fergusonite NbLaO4, -1.5% (001) biaxial strain by HSE06@PBE → calculated Eg (direct) 5.700 eV [experimental value: unstrained NbLaO4 (monoclinic fergusonite, C2/c): band gap = 4.35 eV (powder, UV-vis diffuse reflectance)]
Sb2PCl2I, two-dimensional crystal by r²SCAN → calculated Eg (direct) 1.301 eV
andalusite (Al2SiO5), uniaxial strain ∥ [001]: +1.5% by HSE06@PBE → calculated Eg (direct) 6.704 eV [experimental value: unstrained Al2SiO5 (andalusite, Pnnm): band gap = 9.2 eV (300 K, normal-incidence specular reflectance)]
rhombohedral Sn2RbKO3 (R-3m) by HSEsol → calculated Eg (direct) 1.876 eV
CaCN2 (R-3m), -0.5% biaxial strain in the (0001) plane by PBEsol → calculated Eg (direct) 4.224 eV
tetragonal InKF4 (I-4m2) by LDA → calculated Eg (direct) 3.853 eV
Mo3S4Se2, sheet, +0.5% biaxial strain in its plane by PBE → calculated Eg (direct) 1.733 eV
trigonal ZnCdMg2O4 (P3m1), +2% (11-20) biaxial strain by SCAN → calculated Eg (direct) 1.275 eV